First-principles data

| formula | symmetry | system | theory | calculated band gap [eV] | experiment |
|---|---|---|---|---|---|
| GaS | P63/mmc | started as NiAs type | PBEsol+D3 | 0.00 | GaS (beta polytype, hexagonal, P63/mmc): band gap = 2.59 eV (77 K) |
| GaAlN2 | P3m1, trigonal | ε_biax = +2% in the (0001) plane, all other strains zero | HSE06@PBE | 3.86 | - |
| MoSe2 | - | 2D sheet | DFT-r2SCAN | 1.53 | - |
| rutile-type ZrO2 | P42/mnm | - | HSE06@PBE | 5.49 | ZrO2 (phase not stated): band gap = 5.8 eV (gate oxide) |